1. NiAg2CuO4 (P2/m), -1% biaxial strain in the (001) plane: PBEsol+DMFT calculated band-gap energy 0.00 eV
2. Zr₂Pd₂InP (I-42d), +1.5% (100) biaxial strain: HSE06 lowest photon energy hν with α ≥ 10 μm⁻¹ 1.398 eV, optical reflectance for 589 nm light 49.84 %, RI at 589 nm 4.872, absorption index k at 589 nm 2.091, RI at 193 nm 1.898, absorption index k at 193 nm 2.355
3. Mg2Hg3Zn2S7 (R3m): HSE06 ΔE_f -0.78 eV per atom
4. NiAu₈In₅ (Amm2): WC (remark: doubtful: it includes the strain energy of another functional's geometry) ΔE_f -0.08 eV per atom
5. Ge4Se5S (C2/m): r²SCAN-L (remark: doubtful: it includes the strain energy of another functional's geometry) ΔE_f -0.12 eV per atom
6. TeAsI (C2): HSE06+D3 ΔE vs. P21/m order 85.69 meV/atom
7. BaSiV₂O₈ (P-3m1): r2SCAN cell volume per atom 14.3 Å³/atom
8. Y₂HgAl (P4/mmm): PET-OMat-S (machine-learned potential) C44 49.91 GPa, Poisson's ratio (Voigt–Reuss–Hill average) 0.285, v_L (polycrystal) 3.929 km s⁻¹, isotropic aggregate V_S 2.154 km s⁻¹, Debye temperature (elastic) 245.5 K
9. Pt2Al3 (P-3m1), -1% uniaxial strain along [11-20]: r2SCAN average Poisson strain 0.291 %
10. FeAu (Pm-3m): rSCAN (remark: not the ground state) DOS near E_F (about ±0.2 eV) 1.393 states/eV per atom, spin polarisation near the Fermi level -82.11 %, largest local magnetic moment (spin contribution) 3.188 Bohr magnetons [expt.: FeAu (P4/mmm): ordered moment = 2.5 μB (film, for Fe)]
11. Pb₂TiTaO₆ (P4/mmm): PET-OMat-S (machine-learned potential) (remark: without LO-TO splitting) highest-frequency Γ mode without LO–TO splitting 608 cm-1
12. Hf₆CO₂ (P-31m): HISS cell volume per atom 15.5 Å³/atom
13. LaRuIrAsP (C222): PET-OMat-S (machine-learned potential) ΔE_f -0.87 eV per atom
14. KLiTlAs (R3m), in the KLiTlSb lattice: PBEsol bulk modulus 10 GPa
15. Sc₆Co₃AsP₂ (C2): r2SCAN DOS near E_F (about ±0.4 eV) 0.660 states/eV per atom
16. Y2Pt2Ga3 (C2/m): PBEsol DOS near E_F (about ±0.2 eV) 0.602 states/eV per atom
17. Zr₂MoC₂ (P4/mbm): SG4 DOS near E_F (about ±0.2 eV) 0.274 states/eV per atom
18. HfCo₂Sn (P4₂/mmc), ferromagnetically ordered: r2SCAN (remark: doubtful) magnetic moment per atom 0.50 μB per atom [expt.: HfCo2Sn (Heusler, Fm-3m): saturation moment per atom = 0.393 μB]
19. ordered As₂S₁.₅Te₁.₅, atomically thin sheet, strained +1.5% along both in-plane axes: LDA (remark: doubtful) valence band maximum below the vacuum level 5.90 eV
20. CsSr₂BiO₅ (Immm): HSE06 ΔE_f -1.94 eV per atom
21. In₃Al₅N₇P (P3m1): PBEsol DOS near E_F (about ±0.4 eV) 0.144 states/eV per atom
22. LiLuCl₄ (I4₁/a), +2.4% (100) biaxial strain: HSE06 calculated min. direct gap 6.292 eV
23. Hf₂V₆SiGe₃ (C2): MGGAC DOS near E_F (about ±0.4 eV) 0.790 states/eV per atom
24. AlSeCl₇ (P1): HSE06+D3(BJ) calculated min. direct gap 4.164 eV